{"formula": "rhombohedral ordered Ge₂.₅Sn₀.₅N₄", "sg": "R3̄m, #166", "xc": "PET-MAD-S 1.6 (machine-learned potential)", "average volume per atom [Å^3/atom]": 10.5}
{"formula": "cubic Ta₂C (ditantalum carbide)", "sg": "Fd3̄m, #227", "xc": "PET-MAD-S 1.6 (machine-learned potential)", "average volume per atom [Å^3/atom]": 13.9, "measured": "Ta2C (P-3m1): volume 13.77 Å³/atom (293 K, diffraction)"}
{"formula": "SrSiO3", "sg": "Pm-3m", "case": "-0.8% uniaxial strain along [110]", "xc": "LDA", "average volume per atom [Å^3/atom]": 9.6, "measured": "unstrained SrSiO3 (C2/c): volume 14.92 Å³/atom (293 K, diffraction)"}
{"formula": "trigonal B₄P₂AsSb", "sg": "P3m1, #156", "xc": "mBEEF", "average volume per atom [Å^3/atom]": 13.6}
{"formula": "tetragonal ordered Hf₀.₂₅Zr₀.₇₅VGe", "sg": "I4mm, #107", "xc": "HSE12", "average volume per atom [Å^3/atom]": 16.5}
{"formula": "Cs2Ti2O5", "sg": "C2/m", "xc": "r²SCAN-L", "average volume per atom [Å^3/atom]": 17.9}
{"formula": "cubic Ba₂HfTaO₆", "sg": "Fm3̄m, #225", "xc": "r²SCAN+rVV10", "average volume per atom [Å^3/atom]": 14.0}
{"formula": "KAg2AlF6", "sg": "Fm-3m", "xc": "PBEsol", "average volume per atom [Å^3/atom]": 14.7}
{"formula": "cubic ScCdNi₄", "sg": "F4̄3m, #216", "case": "-1% uniaxial strain along [001]", "xc": "r²SCAN", "average volume per atom [Å^3/atom]": 13.1}
{"formula": "trigonal TiSi₂Se₆", "sg": "P3̄1m, #162", "xc": "r²SCAN", "average volume per atom [Å^3/atom]": 20.7}
{"formula": "In2GaAlAs3P", "sg": "Cm", "case": "-1% biaxial strain in the (001) plane", "xc": "PBEsol", "average volume per atom [Å^3/atom]": 24.3}
{"formula": "orthorhombic Nb₂CSi", "sg": "Pmn2₁, #31", "xc": "MS1", "average volume per atom [Å^3/atom]": 14.2}
{"formula": "orthorhombic C₂N₂ (oxalonitrile)", "sg": "Pbca, #61", "case": "at 4 GPa", "xc": "rVV10", "average volume per atom [Å^3/atom]": 12.8}
{"formula": "trigonal GeSi₂", "sg": "P3̄m1, #164", "case": "at 1.5 GPa", "xc": "SCAN", "average volume per atom [Å^3/atom]": 20.5}
{"formula": "ZrMoC", "sg": "P31m", "xc": "PBEsol", "average volume per atom [Å^3/atom]": 14.0}
{"formula": "cubic Ba₂ZnSn", "sg": "Fm3̄m, #225", "xc": "MS1", "average volume per atom [Å^3/atom]": 36.4}